First-principles data

According to GFN1-xTB (tight binding), rhombohedral ordered Si0.5Ge0.5 (#166) (uniaxial ε_[11-20] = +2%, ε_⊥ = 0) (remark: without LO-TO splitting) has a highest Γ-point phonon frequency of 379 1/cm. As measured, Si0.5Ge0.5 (diamond-type random alloy, Fd-3m) has a highest zone-centre phonon of 490 cm⁻¹ (film, 300 K, Raman scattering).
At the r²SCAN level, monoclinic tungsten niobium vanadium silicide (WNbVSi6) (#3) (remark: doubtful: it includes the strain energy of another functional's geometry) shows a ΔE_f of -0.40 eV/atom.
According to LDA, tetragonal niobium digermanide (#139) has a near-Fermi-level density of states (DOS, window half-width ≈ 0.2 eV) of 0.320 states/eV per atom and an average electron speed at the Fermi level of 6.855 10⁵ m/s.
At the PBE level, rhombohedral ordered CdS0.5Te0.5 (#160) shows a single-crystal elastic constant C44 of 11.86 GPa, a Poisson's ratio (Voigt–Reuss–Hill average) of 0.344, a polycrystalline longitudinal sound velocity of 3.433 km s⁻¹, an aggregate shear-wave velocity V_S of 1.675 km s⁻¹ and a Debye temperature from elastic constants of 177.5 K.
According to HSE06@PBE, orthorhombic BaBr2 (Pnma) (at 4 GPa) has a computed minimum vertical band gap of 5.050 eV.
According to GFN1-xTB (tight binding), ZrS3 (P21/m) (remark: doubtful: it relaxed to a cell whose proportions differ from the given one's by over 8%) has a bulk elastic modulus of 54 GPa.
According to HSE06@PBE, rhombohedral magnesium zinc tin oxide (MgZnSn2O6) (#146) (+2.4% equibiaxial strain in (0001)) has a computed band gap of 3.42 eV.
According to PBE, orthorhombic silver fluoroborate (#63) (constrained to the NaBF4 lattice) has a conduction-band effective mass of 0.61 m₀.
According to PBE, rhombohedral ordered AlAs0.5Sb0.5 (#160) has a ΔE_f of -0.29 eV/atom.
According to PBEsol, Pd2Au2In3Sn (Amm2) (-1.2% uniaxial strain along [001]) (remark: doubtful) has a strain energy of 0.735 meV per atom.
At the PBE level, rhombohedral hafnium tantalum carbide (HfTaC2) (#160) (constrained to the TiTaC2 lattice) shows a mean nearest-neighbor separation of 2.033 angstrom and a ⟨d_NN⟩ (Hf site, 4-fold coordination) of 2.112 angstrom.
At the LDA level, monoclinic hafnium platinum telluride (HfPtTe4) (#10) shows a near-Fermi-level density of states (DOS, window half-width ≈ 0.2 eV) of 0.409 states/eV per atom.